DFT results

compound & space group & experiment & theory & result \\
\hline
cubic Ca1 Ga1 Pd2 & No. 225 & - & r²SCAN & heat of formation -0.6 eV/atom \\
tetragonal Ag1 Au3 & No. 139 & - & r²SCAN & average volume per atom 17 Å^3/atom \\
1T-hafnium disulfide & No. 164 & band gap = 1.99 eV (1T, CdI2-type, 300 K, optical absorption) & r²SCAN+D4 & calculated bandgap energy 1.4 eV \\
cubic K4 O12 Sr1 U3 & No. 229 & - & r²SCAN+rVV10 & heat of formation -3.1 eV/atom \\
NaAg2SbTe4 & P4/mmm & - & r²SCAN+rVV10 & magnetization M 0.0 μB/atom \\
rhombohedral Cs1 Li1 Sn2 & No. 166 & - & r²SCAN & heat of formation -0.3 eV/atom \\
tetragonal As1 Si1 Ta1 & No. 129 & - & r²SCAN & calculated bandgap energy 0.0 eV \\
Zr2Ru2SbTe & P-4m2 & - & r²SCAN & heat of formation -0.7 eV/atom \\